Simulation summary

As measured, Ta2O5 (phase not stated) has a formation enthalpy of -2090 kJ/mol (298 K). Ta2O5 (tantalum(V) oxide) (Pmmn) was studied in RPBE (remark: doubtful: it includes the strain energy of another functional's geometry), where its formation energy equals -2.7 eV per atom.
Within PBE+D3(BJ), a 2D sheet of ordered W0.5Mo0.5STe (Cm) (number of layers: 1) is found to have a formation energy of -0.4 eV per atom.
Within PET-OMAD-S (machine-learned potential), a 2D sheet of ordered Ta0.75Nb0.25S2 (P-3m1) (number of layers: 1) (remark: doubtful: it includes the strain energy of another functional's geometry) is found to have a formation energy of -1.1 eV per atom.
Li2TiSiO5 (lithium titanosilicate) (P4/nmm) was studied in revTPSS (remark: doubtful: it includes the strain energy of another functional's geometry), where its formation energy equals -2.7 eV per atom.
ScGa3O6 (R3) was studied in DFT-PBEsol, where its formation energy equals -2.4 eV per atom.
ordered Ba1.5Sr0.5ZrO4 (Amm2) was studied in SevenNet-0 (machine-learned potential), where its formation energy equals -3.1 eV per atom.
AlWAs (I4mm) was studied in DFT-PBEsol, where its formation energy equals -0.2 eV per atom.
ordered GeZr0.5Ti0.5O4 (P2) was studied in MACE-MPA-0 (machine-learned potential), where its formation energy equals -2.5 eV per atom.
ordered In0.125Ga0.125Sc0.75N (Fmm2) was studied in DFT-PBE, where its formation energy equals -1.3 eV per atom.
Cu3Li2NaCl6 (P31m) was studied in DFT-PBE, where its formation energy equals -1.1 eV per atom.
Within DFT-PBEsol, AlZr3 (Pm-3m) (remark: doubtful: it includes the strain energy of another functional's geometry) is found to have a formation energy of -0.3 eV per atom.
ordered PbZr0.5Ti0.5O3 (Amm2) was studied in DFT (LDA) (remark: doubtful: it includes the strain energy of another functional's geometry), where its formation energy equals -2.6 eV per atom.
A sheet of Hf2SnS6 (C2/m) (1 layer) was studied in r2SCAN+D3(BJ), where its formation energy equals -1.3 eV per atom.
Within rSCAN, Si6Ge3CSn2 (Cm) (remark: doubtful: it includes the strain energy of another functional's geometry) is found to have a formation energy of 0.3 eV per atom.
Within DFT-PBEsol, IrAlNb6 (Pm-3) is found to have a formation energy of -0.3 eV per atom.
A 2D sheet of PtTaHfSe6 (Cm) (number of layers: 1) was studied in PBE+D3(BJ), where its formation energy equals -0.6 eV per atom.
A 2D sheet of GaIn2Se3 (Cm) (number of layers: 1) was studied in PET-OMat-S+D3(BJ) (machine-learned potential), where its formation energy equals -0.4 eV per atom.
Within DFT (LDA), ordered PtS0.25Se1.75 (Pm) (remark: doubtful: it includes the strain energy of another functional's geometry) is found to have a formation energy of -0.4 eV per atom.
Ag6Ca6SbAsP4 (P-6) was studied in DFT (LDA), where its formation energy equals -0.8 eV per atom.
A sheet of epsilon-InSe (P-6m2) (1 layer) was studied in PBE+D3(BJ), where its formation energy equals -0.4 eV per atom.
In experiments on HfTiO4 (orthorhombic alpha-PbO2 type, disordered, Pbcn), the formation enthalpy is -2034 kJ/mol (powder, 298 K, oxide-melt solution calorimetry with tabulated oxide enthalpies). Within DFT-r2SCAN, ordered Hf0.5Ti0.5O2 (P2/c) is found to have a formation energy of -3.5 eV per atom.
BaAu5 (P6/mmm) was studied in DFT-PBEsol, where its formation energy equals -0.3 eV per atom.
Within SevenNet-l3i5 (machine-learned potential), Sn2Ge3Se2S3 (Cm) is found to have a formation energy of -0.3 eV per atom.
Experiment gives NbN (phase not stated) a formation enthalpy of -59 kcal/mol, or -1.28 eV/atom (298 K). WC-type niobium mononitride was studied in DFT (LDA) (remark: doubtful: it includes the strain energy of another functional's geometry), where its formation energy equals -1.8 eV per atom.
MgCdTe2 (I-42d) was studied in DFT-PBEsol, where its formation energy equals -0.6 eV per atom.
AlIn2ScO6 (R3) was studied in DFT-PBEsol, where its formation energy equals -2.5 eV per atom.
Within DFT-PBE, Al10InYN12 (P-1) is found to have a formation energy of -1.0 eV per atom.
Within DFT-PBE, Ni5Te8 (P-3m1) is found to have a formation energy of -0.2 eV per atom.
SnPtLu (P-62m) was studied in DFT-PBE, where its formation energy equals -1.0 eV per atom.
Within SevenNet-l3i5 (machine-learned potential), ordered W0.5Mo0.5Co3 (P-6m2) is found to have a formation energy of -0.1 eV per atom.
Within MACE-MPA-0 (machine-learned potential), CdLiO2 (R-3m) is found to have a formation energy of -1.2 eV per atom.
ordered MoS0.75TeSe0.25 (Pm) was studied in PET-OMat-S (machine-learned potential) (remark: doubtful: it includes the strain energy of another functional's geometry), where its formation energy equals -0.5 eV per atom.